Calculated properties

Experiment gives Au3Li (Pm-3m) a volume of 15.68 Å³/atom (diffraction). Within DFT (PBEsol), Au₃Li (space group Fmmm) (remark: doubtful: it relaxed to a cell whose proportions differ from the given one's by over 8%) is found to have a volume of 16.0 Å³ per atom.